CsAlSiO4 (Pna21): calculated and measured properties

Bulk modulus
- expt.: 42 GPa (293 K, synchrotron powder diffraction to 10 GPa)
- calculated, DFT-r2SCAN: 49 GPa

Volume
- expt.: 16.22 Å³/atom (diffraction)
- calculated, DFT-r2SCAN: 16.39 Å³/atom
- calculated, SevenNet-l3i5 (machine-learned potential): 16.99 Å³/atom
- calculated, DFT-PBEsol: 16.27 Å³/atom
- calculated, r2SCAN0: 16.16 Å³/atom
- calculated, MACE-MPA-0 (machine-learned potential): 17.12 Å³/atom
- calculated, DFT-HSE06: 16.57 Å³/atom
- calculated, DFT (LDA): 15.26 Å³/atom